tungsten disulfide (space group P63/mmc, #194), lattice parameters set to WSe2 values | rev-vdW-DF2 | modulus of rigidity (Hill average): 25.06 GPa | isotropic Young's modulus in the Voigt–Reuss–Hill (VRH) scheme: 57.17 GPa | single-crystal elastic constant C11: 168.5 GPa | single-crystal elastic constant C12: 36.60 GPa | single-crystal elastic constant C13: -3.80 GPa [measured: WS2 (P63/mmc): Young's modulus = 302.4 GPa (monolayer)]
ordered Sn0.5Ge0.5Te (space group Pm, #6) | PBEsol (remark: doubtful) | modulus of rigidity (Hill average): 25.49 GPa | isotropic Young's modulus in the Voigt–Reuss–Hill (VRH) scheme: 62.05 GPa | isotropic Poisson ratio (VRH): 0.217 | longitudinal acoustic velocity (polycrystalline average): 3.328 km/s | transverse sound velocity vt of the polycrystalline aggregate: 2.000 km/s | elastic-constant Debye temperature TD: 214.1 K
AlInGa2O6 (space group Cm, #8) | MACE-MPA-0 (machine-learned potential) | modulus of rigidity (Hill average): 46.32 GPa | isotropic Young's modulus in the Voigt–Reuss–Hill (VRH) scheme: 124.9 GPa | isotropic Poisson ratio (VRH): 0.349 | longitudinal acoustic velocity (polycrystalline average): 6.021 km/s | transverse sound velocity vt of the polycrystalline aggregate: 2.903 km/s | elastic-constant Debye temperature TD: 431.7 K
VWO5 (space group Pmn21, #31) | MACE-MPA-0 (machine-learned potential) | modulus of rigidity (Hill average): 54.27 GPa | isotropic Young's modulus in the Voigt–Reuss–Hill (VRH) scheme: 143.2 GPa | isotropic Poisson ratio (VRH): 0.320 | longitudinal acoustic velocity (polycrystalline average): 6.088 km/s | transverse sound velocity vt of the polycrystalline aggregate: 3.135 km/s | elastic-constant Debye temperature TD: 438.7 K
CdHgZnSe3 (space group C2221, #20) | Stillinger-Weber (force field) | modulus of rigidity (Hill average): 25.08 GPa | isotropic Young's modulus in the Voigt–Reuss–Hill (VRH) scheme: 65.56 GPa | highest phonon frequency at q = 0 for the cell used in the calculation: 306.5 cm-1 | ΔE relative to the Imm2 configuration: 0.283 meV atom⁻¹ | isotropic Poisson ratio (VRH): 0.307 | longitudinal acoustic velocity (polycrystalline average): 3.714 km/s
HfNbO4 (space group P21, #4) | MACE-MPA-0 (machine-learned potential) | modulus of rigidity (Hill average): 89.07 GPa | isotropic Young's modulus in the Voigt–Reuss–Hill (VRH) scheme: 234.9 GPa | isotropic Poisson ratio (VRH): 0.319 | longitudinal acoustic velocity (polycrystalline average): 6.310 km/s | transverse sound velocity vt of the polycrystalline aggregate: 3.256 km/s | elastic-constant Debye temperature TD: 487.3 K
vanadium(II) bromide (space group P-3m1, #164) | PBE+D3(BJ) (remark: not the ground state) | modulus of rigidity (Hill average): 13.85 GPa | isotropic Young's modulus in the Voigt–Reuss–Hill (VRH) scheme: 35.02 GPa | single-crystal elastic constant C11: 70.77 GPa | single-crystal elastic constant C12: 19.76 GPa | single-crystal elastic constant C13: 11.33 GPa | single-crystal elastic constant C33: 25.75 GPa
ordered Sn0.25Si0.75 (space group P3m1, #156) | GFN1-xTB (tight binding) | modulus of rigidity (Hill average): 30.86 GPa | isotropic Young's modulus in the Voigt–Reuss–Hill (VRH) scheme: 81.26 GPa | single-crystal elastic constant C11: 116.1 GPa | single-crystal elastic constant C12: 51.57 GPa | single-crystal elastic constant C13: 45.40 GPa | single-crystal elastic constant C33: 151.3 GPa
ScIn2GaO6 (space group R3, #146) | MACE-MPA-0 (machine-learned potential) | modulus of rigidity (Hill average): 67.86 GPa | isotropic Young's modulus in the Voigt–Reuss–Hill (VRH) scheme: 178.6 GPa | single-crystal elastic constant C11: 275.7 GPa | single-crystal elastic constant C12: 138.8 GPa | single-crystal elastic constant C13: 101.3 GPa | single-crystal elastic constant C33: 231.7 GPa
Ba2ScTaO6 (space group P4/mmm, #123), P4/mmm chemical order, 67% hetero-pairs | MACE-MPA-0+D3(BJ) (machine-learned potential) | modulus of rigidity (Hill average): 96.76 GPa | isotropic Young's modulus in the Voigt–Reuss–Hill (VRH) scheme: 239.2 GPa | highest phonon frequency at q = 0 for the cell used in the calculation: 796.7 cm-1 | ΔE relative to the Pmm2 configuration: -30.59 meV atom⁻¹ | isotropic Poisson ratio (VRH): 0.236 | longitudinal acoustic velocity (polycrystalline average): 6.324 km/s
Mg2ZrGeO6 (space group R3) | SevenNet-0 (machine-learned potential) | modulus of rigidity (Hill average): 69.93 GPa | isotropic Young's modulus in the Voigt–Reuss–Hill (VRH) scheme: 179.6 GPa | single-crystal elastic constant C11: 270.6 GPa | single-crystal elastic constant C12: 121.0 GPa | single-crystal elastic constant C13: 74.80 GPa | single-crystal elastic constant C33: 196.3 GPa
Re (space group Fm-3m) | PET-OMAD-S (machine-learned potential) | modulus of rigidity (Hill average): 146.7 GPa | isotropic Young's modulus in the Voigt–Reuss–Hill (VRH) scheme: 388.4 GPa | single-crystal elastic constant C11: 532.2 GPa | single-crystal elastic constant C12: 285.3 GPa | single-crystal elastic constant C44: 164.6 GPa | isotropic Poisson ratio (VRH): 0.324 [measured: Re (P63/mmc): shear modulus = 178 GPa; Re (hcp, P63/mmc): Poisson's ratio = 0.29 (298 K); Re (hexagonal close-packed, P63/mmc): Young's modulus = 462 GPa (293 K)]
ScGa2AlN4 (space group P-42m, #111) | PET-MAD-S 1.6 (machine-learned potential) | modulus of rigidity (Hill average): 85.61 GPa | isotropic Young's modulus in the Voigt–Reuss–Hill (VRH) scheme: 221.5 GPa | single-crystal elastic constant C11: 248.9 GPa | single-crystal elastic constant C12: 147.6 GPa | single-crystal elastic constant C13: 143.8 GPa | single-crystal elastic constant C33: 243.1 GPa
TaMo3N4 (space group P2/m, #10) | PET-OMAD-S (machine-learned potential) | modulus of rigidity (Hill average): 202.3 GPa | isotropic Young's modulus in the Voigt–Reuss–Hill (VRH) scheme: 506.4 GPa | isotropic Poisson ratio (VRH): 0.252 | longitudinal acoustic velocity (polycrystalline average): 7.482 km/s | transverse sound velocity vt of the polycrystalline aggregate: 4.310 km/s | elastic-constant Debye temperature TD: 661.2 K
MnFe2NiB2 (space group Fmm2) | PET-OMat-S (machine-learned potential) | modulus of rigidity (Hill average): 121.1 GPa | isotropic Young's modulus in the Voigt–Reuss–Hill (VRH) scheme: 307.5 GPa | isotropic Poisson ratio (VRH): 0.270 | longitudinal acoustic velocity (polycrystalline average): 7.169 km/s | transverse sound velocity vt of the polycrystalline aggregate: 4.027 km/s | elastic-constant Debye temperature TD: 637.8 K
PdNi3Ge2Si2 (space group Pm, #6) | PET-OMat-S (machine-learned potential) | modulus of rigidity (Hill average): 51.50 GPa | isotropic Young's modulus in the Voigt–Reuss–Hill (VRH) scheme: 137.6 GPa